Calculated properties

PdIn [P-3m1] | MACE-MPA-0 (machine-learned potential) | atomic volume 20.0 A^3/atom
K₂BiPb₃ intermetallic [No. 166] | revPBE (remark: doubtful) | N(E) within ~0.2 eV of EF 0.496 states/eV per atom
Li₂ZnSnS₄ (lithium zinc tin sulfide) [No. 121] | optB88-vdW (remark: doubtful) | orientationally averaged effective hole mass (harmonic average) 0.613 mₑ
In₂GaAlSb₄ (indium gallium aluminum antimonide) [No. 25] | MACE-MPA-0 (machine-learned potential) | θD^el 208.5 K
InGaO₃ (indium gallium oxide) [No. 12] | GGA-PBEsol | atomic volume 11.6 A^3/atom; vs observed: InGaO3 (P63/mmc): volume = 11.42 Å³/atom (diffraction)
Ge1 O2 Zn1 [No. 129] | DFT-LDA | atomic volume 12.7 A^3/atom
HfC (hafnium carbide) [No. 186], ε_biax = -1.5% in the (0001) plane | r²SCAN (remark: doubtful) | low-frequency dielectric constant 18.0
Ag₂Cu₃NiSn₂ intermetallic [No. 6], uniaxially strained by +3% along [001], zero transverse strain | GGA-PBEsol | N(E) within ~0.2 eV of EF 0.368 states/eV per atom | E_strain 6.945 meV atom⁻¹ | tension-positive uniaxial stress 4.765 GPa
InSc₃O₆ (indium scandium oxide) [No. 6], at 8 GPa | GLLB-SC | calculated band gap 5.53 eV
Pd12ZnAl3 [P4/mmm] | PET-OMat-S (machine-learned potential) (remark: without LO-TO splitting) | top zone-centre optical mode 230 cm⁻¹
NbVO₅ (niobium vanadium oxide) [No. 8], ε_biax = +3% in the (001) plane | GGA-PBE | atomic volume 13.8 A^3/atom
wurtzite AlSb, ε_biax = +2.4% in the (0001) plane | MACE-MPA-0 (machine-learned potential) | atomic volume 30.9 A^3/atom; vs observed: unstrained AlSb (F-43m): volume = 28.86 Å³/atom (diffraction)